DFT results

D019 lanthanum trialuminide by HSE06+D3 -> mean atomic volume 21.0 Å^3/atom
L21 Pd$_{2}$ZrSn by r²SCANh -> formation enthalpy -0.82 eV per atom
2H-tungsten diselenide, lattice parameters and atomic positions from r2SCAN+rVV10 by r²SCAN+rVV10 with independent particles and HSE06's gap, where absorption reaches 1 per μm (remark: by direct transitions alone, 0.44 eV above the indirect gap) -> calculated optical (excitonic) gap 1.94 eV [experiment: band gap = 1.2 eV (indirect)]
rock-salt CaTe [Fm-3m] by PET-OMAD, Reuss's bound at 300 K, on a structure that the potential relaxed and DFT didn't -> bulk modulus B 36 GPa [experiment: bulk modulus = 42 GPa (NaCl type, mean cation polyhedral modulus, equals crystal's by symmetry)]
Re2P [Pnma] by rVV10 -> G$_{iso}$ 176 GPa, aggregate Young's modulus 435 GPa, Poisson coefficient ν in the isotropic approximation 0.239, second-order elastic constant C$_{11}$ 596 GPa, second-order elastic constant C$_{12}$ 184 GPa, second-order elastic constant C$_{13}$ 172 GPa
3C-SiC [F-43m] by r²SCAN0 -> calculated smallest direct gap 6.79 eV [experiment: smallest direct gap = 6.0 eV (cubic, 300 K)]
hematite (ferric oxide) by rVV10 -> calculated smallest direct gap 0.47 eV [experiment: smallest direct gap = 2.58 eV (corundum, photoelectrochemical spectral response)]
spinel cadmium ferrite by PBEsol -> spin magnetic moment of Fe 0.88 μB
bixbyite-type thallium(III) oxide by PBE -> calculated energy band gap 0.00 eV [experiment: band gap = 1.4 eV (degenerate n-type)]
vacancy-ordered double perovskite cesium tellurium iodide by optB88-vdW -> formation enthalpy -0.88 eV per atom
Rh$_{2}$O$_{3}$ (rhodium(III) oxide) [R$\bar{3}$c, #167] by HSE06 -> length of lattice vector a 5.104 Å, lattice parameter c 13.849 Å [experiment: a = 5.11, c = 13.82 Å (corundum type)]
stibnite antimony trisulfide [Pnma, #62] by r²SCANh -> bulk modulus B 21 GPa [experiment: bulk modulus = 26.9 GPa (pressure-volume equation of state)]
chalcopyrite zinc germanium phosphide [I$\bar{4}$2d, #122] by PBE+D3 -> mean atomic volume 19.8 Å^3/atom [experiment: volume = 20.05 Å³/atom (diffraction)]
Tl3TaS4 [I-43m] by revPBE -> mean atomic volume 32.2 Å^3/atom [experiment: volume = 28.20 Å³/atom (diffraction)]
NaBrO3 [P213] by PBE+D3 -> length of lattice vector a 6.707 Å [experiment: a = 6.72 Å (G0_1 (NaClO3 type), diffraction)]
rocksalt ytterbium monosulfide [Fm$\bar{3}$m, #225] by PBE0 -> calculated smallest direct gap 1.94 eV
zircon-type dysprosium vanadate by SCAN -> formation enthalpy -3.33 eV per atom
Ruddlesden-Popper strontium orthotitanate by PBE0 -> ε$_{s}$ 66.5 [experiment: static permittivity = 37 (ceramic, microwave frequency)]
α-beryllium chloride by PBEsol -> formation enthalpy -1.48 eV per atom [experiment: formation enthalpy = -494 kJ/mol (SiS2 type)]
In1 P2 Se6 Tl1 [P$\bar{1}$, #2] by vdW-DF3-opt2 -> calculated smallest direct gap 1.39 eV
Ag2 Ge1 In2 Se6 [Cc, #9] by HSEsol -> mean atomic volume 25.9 Å^3/atom [experiment: volume = 25.76 Å³/atom (diffraction)]
Cs2AgBiCl6 double perovskite [Fm-3m], on the r2SCAN+rVV10 structure by CAM-B3LYP -> calculated energy band gap 5.44 eV [experiment: band gap = 2.77 eV (cubic double perovskite, powder, optical absorption)]
CuInTe2 [I-42d] by B3LYP -> calculated energy band gap 1.05 eV [experiment: band gap = 0.96 eV (approximate)]
cubic gallium phosphide by PBE -> formation enthalpy -0.43 eV per atom [experiment: formation enthalpy = -24.9 kcal/mol, or -0.54 eV/atom (sphalerite, 298 K, from cell with black phosphorus, emf)]